PBEsol predicts that hexagonal LaAlCO (P6₃mc) has a stiffness matrix element C13 of 104.5 GPa, a stiffness matrix element C33 of 196.9 GPa, a stiffness matrix element C44 of 93.32 GPa, a Poisson's ratio from the Hill-averaged bulk and shear moduli of 0.283, a longitudinal wave velocity of the polycrystalline aggregate of 6.561 km s⁻¹ and a v_t (polycrystal) of 3.607 km s⁻¹.
PBEsol predicts that orthorhombic Y₂S₂Se (Immm) (remark: doubtful) has a hole effective mass (harmonic mean over directions) of 0.636 mₑ.
PET-MAD-S 1.6+D3(BJ) (machine-learned potential) gives monoclinic WMo₂S₂Se₄ (Cm) a bulk modulus B_0 of 45 GPa.
WC gives AlN (Fm-3m) (-0.5% biaxial strain in the (001) plane) a total energy per atom referenced to zero strain of 0.801 meV per atom and a mean in-plane normal stress in the tension-positive convention of -2.554 GPa.
PBEsol predicts that tetragonal Sr-Ti-Pt compound SrTiPt (P4/nmm) has a ρλ perpendicular to the c-axis of 11.13 10⁻¹⁶ Ω m², a Poisson's ratio from the Hill-averaged bulk and shear moduli of 0.299, a longitudinal wave velocity of the polycrystalline aggregate of 3.466 km s⁻¹, a v_t (polycrystal) of 1.854 km s⁻¹ and a Debye characteristic temperature from elastic data of 213.3 K.
PET-OMat-S (machine-learned potential) gives orthorhombic Ag₂PbSeTe₂ (Cmc2₁) a cell volume per atom of 33.6 Å3/atom.
HSE06 gives tetragonal CsSrH₂F (P4/mmm) a calculated lowest direct bandgap of 3.790 eV.
PBEsol predicts that monoclinic tantalum titanium carbide TaTiC (Cm) has a resistivity ρ at 300 K of 106.0 micro-ohm cm.
r2SCAN+D4 predicts that monoclinic Sr₂As₂O₂Te₃ (C2/m) (remark: doubtful) has an average electronic part of the relative permittivity of 16.27 and a mean long-wavelength refractive index of 4.033.
PBEsol gives Mg3ZnS2Te2 (C2) a bulk modulus B_0 of 49 GPa.
WC gives orthorhombic W-Mo compound W₃Mo₅ (Fmmm) a cell volume per atom of 15.5 Å3/atom.
Experiment gives Mg3La (Fm-3m) a volume of 26.16 Å³/atom (diffraction). rMS-RPBEl gives cubic Mg-La compound Mg₃La (Pm3̄m) a cell volume per atom of 28.7 Å3/atom.
LDA gives RuIr5 (Cmmm) (+1% biaxial strain in the (001) plane) a calculated band-gap energy of 0.00 eV.
SevenNet-0 (machine-learned potential) predicts that CaAs2 (Cmcm) (remark: doubtful: it relaxed to a cell whose proportions differ from the given one's by over 8%) has a ΔE_f of -0.72 eV per atom.
MACE-MPA-0 (machine-learned potential) gives tetragonal Sc-Pd-Cu compound Sc₂PdCu (P4/mmm) a G_Hill of 38.86 GPa, a polycrystalline Young's modulus (Hill) of 101.7 GPa, a stiffness matrix element C11 of 130.1 GPa, a stiffness matrix element C12 of 67.71 GPa, a stiffness matrix element C13 of 64.77 GPa and a stiffness matrix element C33 of 142.1 GPa.
As measured, AgAlS2 (I-42d) has a band gap of 3.19 eV (single crystal, 300 K, thermoreflectance). r2SCAN predicts that tetragonal silver aluminum sulfide AgAlS₂ (P4̄m2) has a calculated lowest direct bandgap of 2.087 eV.
OFR2 predicts that tetragonal Mo-Ru-Hg compound MoRuHg (I4mm) has a calculated band-gap energy of 0.00 eV.
HISS predicts that orthorhombic Al₃GaP₂As₂ (Amm2) has a calculated lowest direct bandgap of 2.443 eV.
vdW-DF-cx predicts that RhZnCu4 (F-43m) has a DOS within ~0.2 eV of E_F of 0.443 states/eV per atom.
r2SCAN predicts that tetragonal iron zinc germanide Fe₆ZnGe (P4/mmm) (biaxial ε_∥ = +0.8%, (001) plane) (remark: without LO-TO splitting) has a top zone-centre optical mode of 308 cm^-1.
PBEsol predicts that orthorhombic CdBe₄S₂Se₃ (Imm2) (+1.5% [010] uniaxial strain) has a total energy per atom referenced to zero strain of 1.397 meV per atom and a stress along the uniaxial loading direction (positive for tension) of 1.681 GPa.
WC predicts that MnRu2Bi (Fm-3m) has a net magnetic moment μ of 1.01 μB per atom.
PBEsol predicts that orthorhombic Ir-Rh-Al compound Ir₂RhAl₃ (Cmmm) has a Debye characteristic temperature from elastic data of 434.4 K.
PBEsol gives monoclinic Rb₂ThBr₂I₄ (C2/m) a ΔE_f of -1.69 eV per atom.
Measurements on LiAlGe (F-43m) find a volume of 17.81 Å³/atom (293 K, diffraction). LDA gives half-Heusler LiAlGe a cell volume per atom of 17.2 Å3/atom.
r2SCAN predicts that orthorhombic BaAl₂Te₂Se₂ (Pnc2) (remark: without LO-TO splitting) has a top zone-centre optical mode of 406 cm^-1.
r2SCAN predicts that orthorhombic manganese aluminum gallium silicide Mn₆AlGa₂Si₃ (Immm) (remark: doubtful) has a maximum zone-centre vibrational frequency of the computational cell of 370.3 cm^-1 and a mixing energy relative to Mn₂AlSi and Mn₂GaSi in the I4/mmm structure of -0.497 meV per atom.
PBEsol gives orthorhombic scandium gallium aluminum nitride ScGaAlN₃ (Imm2) (+0.75% [010] uniaxial strain) a cell volume per atom of 9.8 Å3/atom.
HSE06 predicts that pseudocubic Si₃P₄ (P4̄3m) (biaxial ε_∥ = -0.75%, (110) plane) has a calculated lowest direct bandgap of 1.035 eV.
MACE-MPA-0+D3(BJ) (machine-learned potential) gives TeCl3 (Cm) a cell volume per atom of 32.7 Å3/atom.
r2SCAN gives SrMg5P4 (P-3m1) an electron band mass of 0.47 mₑ.
MACE-MPA-0 (machine-learned potential) predicts that orthorhombic La-Zn-Cd-Sn compound La₃ZnCdSn₂ (Imm2) has a G_Hill of 22.19 GPa, a polycrystalline Young's modulus (Hill) of 57.63 GPa, a maximum zone-centre vibrational frequency of the computational cell of 188.5 cm^-1, a Poisson's ratio from the Hill-averaged bulk and shear moduli of 0.298, a longitudinal wave velocity of the polycrystalline aggregate of 3.428 km s⁻¹ and a v_t (polycrystal) of 1.837 km s⁻¹.